Within HSE06@PBE, AsF5 (I4/m) (+1% biaxial strain in the (001) plane) is found to have a theoretical band gap of 5.78 eV.
Within DFT (PBEsol), ordered Mg0.5Cd0.5PbO2 (P4mm) is found to have a theoretical band gap of 1.11 eV.
alpha-GaPO4 (P3121) (+2.4% biaxial strain in the (0001) plane, other dimensions held) was studied in DFT (PBE), where its theoretical band gap equals 4.27 eV. In experiments on unstrained GaPO4 (P3121), the band gap is 7.1 eV.
Within DFT-LDA, ScGe2TaO6 (Pmm2) is found to have a theoretical band gap of 1.58 eV.
Within r2SCAN meta-GGA, Li2TaVO6 (R3) is found to have a theoretical band gap of 3.10 eV.
Pt2NiCu3 (P-3m1) (+2% biaxial strain in the (0001) plane, other dimensions held) was studied in DFT (PBE), where its theoretical band gap equals 0.00 eV.
Ga2Al2GeO8 (C2/m) was studied in DFT (PBE), where its theoretical band gap equals 3.00 eV.
Within DFT-LDA, MnNi3Al2 (P4/mmm) (-0.75% uniaxial strain along [100]) is found to have a theoretical band gap of 0.00 eV.
Ta2NbWO8 (C2/m) was studied in DFT (PBE), where its theoretical band gap equals 0.00 eV.
BaSr2Sn3O9 (P4/mmm) (+3% biaxial strain in the (001) plane, other dimensions held) was studied in HSE06@PBE, where its theoretical band gap equals 2.15 eV.
Within DFT (PBE), Al5GaP6 (P31m) is found to have a theoretical band gap of 1.71 eV.
cubic PdSe2 was studied in r2SCAN+rVV10, where its theoretical band gap equals 0.00 eV. In the lab, PdSe2 (layered pentagonal, Pbca) shows a band gap of 0.49 eV (300 K, photoconductor spectral response).
SrSe (Fm-3m) (+2.4% shear strain between [001] and [110]) was studied in GW (G₀W₀@PBE), where its theoretical band gap equals 3.32 eV. Experimentally, unstrained SrSe (NaCl type, Fm-3m) has a band gap of 3.81 eV (single crystal, 2 K, indirect, X conduction band to Γ valence band).
Within HSE06@PBE, ordered Hf0.5Zr0.5O2 (P-4m2) (+1.6% biaxial strain in the (001) plane) is found to have a theoretical band gap of 5.98 eV.
SiO2 (I41/amd) was studied in DFT-LDA, where its theoretical band gap equals 6.35 eV. In experiments on SiO2 (phase not stated), the band gap is 9.0 eV (indirect).
ordered Al0.5Ga1.5O3 (Cm) (+1% biaxial strain in the (010) plane) was studied in PBE0@PBE, where its theoretical band gap equals 5.07 eV. In experiments on Al0.5Ga1.5O3 (alloy, monoclinic beta, C2/m), the band gap is 5.15 eV (film, XPS energy loss onset).